orthorhombic ordered W0.5Mo0.5Te2 (space group Pmma), two-dimensional crystal, 2-layer slab | DFT (r2SCAN) | VBM depth below vacuum: 4.86 eV
3R-WS2 (space group R3m), sheet, 4 layers | rev-vdW-DF2 (remark: doubtful) | VBM depth below vacuum: 5.21 eV; vs experiment: WS2 (R3m): ionisation energy = 5.74 eV (film, 1 layer)
rhombohedral GaAlNP (space group R3m), (11-20)-oriented surface, 3.5 Å slab | HSEsol | VBM depth below vacuum: 6.49 eV
cristobalite-like BAsO4, (100)-oriented surface, 6.9 Å slab | PBE+D3(BJ) | VBM depth below vacuum: 7.04 eV
rhombohedral NaYF4 (space group R-3m), (11-20)-oriented surface, 5.7 Å slab | HSEsol | VBM depth below vacuum: 9.26 eV
ScGaO3 (space group C2/m), (100) surface, 6.3 Å film | DFT (PBEsol) | VBM depth below vacuum: 6.66 eV
tetragonal ZrO2, (100)-oriented surface, 7.1 Å slab | DFT (PBE) | VBM depth below vacuum: 5.67 eV
Mg5S4Te (space group I-4m2), (100) surface, 6.2 Å film | DFT (PBEsol) | VBM depth below vacuum: 5.00 eV
monoclinic ordered LiGa0.5Al0.5O2 (space group C2/m), (010)-oriented surface, 5.7 Å slab | DFT (PBE) | VBM depth below vacuum: 6.13 eV
rhombohedral ordered Ga0.8Al0.2Sb (space group R3m), (11-20)-oriented surface, 4.3 Å slab | PBE0 | VBM depth below vacuum: 5.56 eV
rock-salt RbF (space group Fm-3m), (001) surface, 11.5 Å film | HSE06@PBE | VBM depth below vacuum: 7.45 eV
monoclinic ordered Ge0.5Si0.5P (space group Cm), two-dimensional crystal, 3-layer slab | PBE+D3(BJ) (remark: doubtful) | VBM depth below vacuum: 4.84 eV
monoclinic ordered PbSe0.8Te0.2 (space group C2/m), (110)-oriented surface, 8.2 Å slab | DFT (PBE) | VBM depth below vacuum: 4.64 eV
CsRbO2 (space group Imm2), (100) surface, 4.2 Å film | PBE+D4 | VBM depth below vacuum: 1.90 eV
AgInGe2O6 (space group R-3), (11-20) surface, 10.4 Å film | DFT (PBEsol) | VBM depth below vacuum: 6.91 eV
rhombohedral GaAlNAs (space group R3m), (11-20)-oriented surface, 7.1 Å slab | DFT (PBEsol) | VBM depth below vacuum: 4.98 eV
rutile HfO2 (space group P42/mnm), (001) surface, 8.0 Å film | DFT (PBEsol) | VBM depth below vacuum: 5.25 eV
trigonal Li2HfN2 (space group P-3m1), (10-11)-oriented surface, 10.0 Å slab | DFT (PBE) | VBM depth below vacuum: 3.44 eV
CdHgS2 (space group P3m1), (11-20) surface, 4.2 Å film | PW91 | VBM depth below vacuum: 5.89 eV
zinc-blende CdSe, (110)-oriented surface, 13.1 Å slab | DFT (LDA) | VBM depth below vacuum: 5.84 eV; vs experiment: CdSe (wurtzite, P63mc): ionisation energy = 6.62 eV ((110) face, photothreshold)
AlBN2, (11-20)-cut slab, film thickness ~7 Å, plane indexed on the ordered lattice | DFT (PBE) | VBM depth below vacuum: 4.94 eV
SnGe (space group F-43m), (110) surface, 11.0 Å film, hydrogen-capped | DFT (LDA) | VBM depth below vacuum: 4.61 eV
rhombohedral NaLuS2 (space group R-3m), (11-20)-oriented surface, 3.9 Å slab | DFT (PBE) | VBM depth below vacuum: 5.48 eV
trigonal LiNbO3, (11-20)-oriented surface, 7.7 Å slab | DFT (r2SCAN) | VBM depth below vacuum: 7.50 eV
Cs2FI (space group P4/mbm), (100) surface, 17.4 Å film | WC | VBM depth below vacuum: 3.29 eV
orthorhombic LiBiCl2Br2 (space group Cmmm), two-dimensional crystal, 1 ML | PBEsol+D3(BJ) | VBM depth below vacuum: 6.73 eV
trigonal ordered Si0.5Ge0.5 (space group P-3m1), (11-20)-oriented surface, H-terminated 7.9 Å slab | DFT (PBE) | VBM depth below vacuum: 4.77 eV
tetragonal AlPS4 (space group I-4), (100)-oriented surface, 8.3 Å slab | DFT (LDA) | VBM depth below vacuum: 6.58 eV
tetragonal AgInSe2 (space group P4/nmm), (100)-oriented surface, 7.9 Å slab | PBE+D3(BJ) | VBM depth below vacuum: 4.64 eV
rhombohedral ordered Ga0.4Al0.6Sb0.8As0.2 (space group R3m), (11-20)-oriented surface, 8.7 Å slab | PBEsol+D3(BJ) | VBM depth below vacuum: 4.73 eV
monoclinic Si2GeN4 (space group P2_1/m), (010)-oriented surface, 4.4 Å slab | DFT (PBEsol) | VBM depth below vacuum: 5.95 eV
monoclinic SrSiN2 (space group P2_1/c), (010)-oriented surface, 10.9 Å slab | SCAN | VBM depth below vacuum: 3.75 eV